We ran r²SCAN on rhombohedral Be7 Sc1 Ta1 (R-3m, rhombohedral) and found that its atomic volume is 11 Å3/atom.
We ran r²SCAN on orthorhombic Ga2 Rh3 Y1 (Imma, orthorhombic) and found that its atomic volume is 17 Å3/atom.
We ran r²SCAN on Tl3FeS4 (C2) and found that its atomic volume is 25 Å3/atom.
When triclinic Al3 Ga3 Os4 Ru5 Si9 (P-1, triclinic) is calculated with r²SCAN, the atomic volume is 14 Å3/atom.
We ran r²SCAN on tetragonal Al2 Nb1 V1 (P4/mmm, tetragonal) and found that its atomic volume is 16 Å3/atom.
We ran r2SCAN+U on triclinic La7 Mo7 O30 (P-1, triclinic) and found that its atomic volume is 13 Å3/atom.
When cubic Pt2 Si1 (Fm-3m, cubic) is calculated with PBEsol, the atomic volume is 15 Å3/atom. In the lab, Pt2 Si1 (I4/mmm) shows a volume of 15.49 Å³/atom (diffraction).
When CuTiO3 (P-1) is calculated with r²SCAN, the atomic volume is 11 Å3/atom.
We ran HSE06 on monoclinic B1 Ge1 O3 (P21/c, monoclinic) and found that its atomic volume is 15 Å3/atom.
We ran r²SCAN on rhombohedral Ca4 Pb3 Tl1 (R-3m, rhombohedral) and found that its atomic volume is 30 Å3/atom.
We ran r2SCAN+D4 on Hf4AsN4Br2 (P63/mmc) and found that its atomic volume is 17 Å3/atom.
When chalcopyrite CdGeAs2 (I-42d, tetragonal) is calculated with r2SCAN+rVV10, the atomic volume is 25 Å3/atom.
We ran r2SCAN+U on Cs2CoUO6 (Immm) and found that its atomic volume is 21 Å3/atom.
When Ca6CSb2O (Fm-3m) is calculated with r²SCAN, the atomic volume is 23 Å3/atom.
We ran r2SCAN+rVV10 on tetragonal S4 Si1 Zn2 (I-4, tetragonal) and found that its atomic volume is 20 Å3/atom.
We ran HSE06 on Ca3Hf2Ge2Mo3O20 (C2/c) and found that its atomic volume is 12 Å3/atom.
We ran LDA on cubic As1 Cu6 Ge1 (Fm-3m, cubic) and found that its atomic volume is 12 Å3/atom.
When LaOs3IrSb12 (R-3) is calculated with r²SCAN, the atomic volume is 24 Å3/atom.
We ran HSE06 on triclinic Al2 Cs5 Cu1 Ni2 O10 (P1, triclinic) and found that its atomic volume is 21 Å3/atom.
We ran r²SCAN on orthorhombic Co1 Ge1 Zr1 (Pnma, orthorhombic) and found that its atomic volume is 16 Å3/atom.
When KBeSb (P63/mmc) is calculated with r²SCAN, the atomic volume is 28 Å3/atom.
We ran r²SCAN on tetragonal La1 Si2 (P42/mmc, tetragonal) and found that its atomic volume is 22 Å3/atom.
We ran r2SCAN+U on Cu3Ta7O19 (P21/m) and found that its atomic volume is 12 Å3/atom.
We ran HSE06 on monoclinic Cs2 I4 La2 O6 Se1 Te1 (Pm, monoclinic) and found that its atomic volume is 33 Å3/atom.
We ran r²SCAN on NbSiAs (P4/nmm) and found that its atomic volume is 16 Å3/atom. When it is measured, the volume is 16.04 Å³/atom (diffraction).
When monoclinic Bi2 Ge2 O42 Pt2 Si1 Sm1 Sn7 Tm9 (C2/m, monoclinic) is calculated with r²SCAN, the atomic volume is 12 Å3/atom.
When RbNaHgSnTe4 (C2) is calculated with r²SCAN, the atomic volume is 39 Å3/atom.
We ran r²SCAN on monoclinic Ac2 O3 (C2/m, monoclinic) and found that its atomic volume is 18 Å3/atom. Experimentally, Ac2 O3 (P-3m1) has a volume of 18.16 Å³/atom (diffraction).
We ran r²SCAN on rhombohedral Cu1 Ge1 Ir3 Na1 Sb2 Sn1 Ta3 (R3m, rhombohedral) and found that its atomic volume is 21 Å3/atom.
When rhombohedral Bi2 Ca1 Te4 (R-3m, rhombohedral) is calculated with r2SCAN+rVV10, the atomic volume is 34 Å3/atom.
We ran r2SCAN+rVV10 on triclinic S1 Sb1 Se1 Tl1 (P-1, triclinic) and found that its atomic volume is 28 Å3/atom.
We ran r2SCAN0 on Cs3Ba2W2O8(AsO4) (P-1) and found that its atomic volume is 21 Å3/atom.